DFT results

PBE predicts that cubic perovskite caesium cadmium fluoride (Pm-3m, no. 221) (remark: doubtful: it includes the strain energy of another functional's geometry) has a formation energy of -2.42 eV/atom.
GFN1-xTB (tight binding) gives thiospinel CuTi2S4 (+1% (001) biaxial strain) a calculated band gap of 0.00 eV. Experiment gives unstrained CuTi2S4 (Fd-3m) a band gap of 0 eV (a metal, no gap).
HSEsol gives monoclinic zirconium oxide a calculated smallest direct gap of 5.197 eV. When it is measured, the smallest direct gap is 5.3 eV (monoclinic, electron energy loss spectroscopy).
r2SCAN+rVV10 gives MoTeSe (P3m1, no. 156) (remark: doubtful: it includes the strain energy of another functional's geometry) a formation energy of -0.30 eV/atom.